Compound & Space group & Method & Result & observed \\
\hline
TiAlAs & Fdd2 & DFT (r2SCAN) & D(E) averaged from about 0.2 eV below to about 0.2 eV above E$_F$ 0.321 states/eV per atom & - \\
Bi$_2$Sn$_2$Ba & #164 & DFT (LDA) & formation enthalpy -0.33 eV per atom & - \\
delta-tantalum nitride & #225 & DFT (PBE) & cell volume per atom 10.8 Å^3/atom & TaN (P6/mmm): volume = 11.31 Å³/atom (diffraction) \\
PbCdSeTe & #25 & PET-OMat-S+D3(BJ) (machine-learned potential) & formation enthalpy -0.30 eV per atom & - \\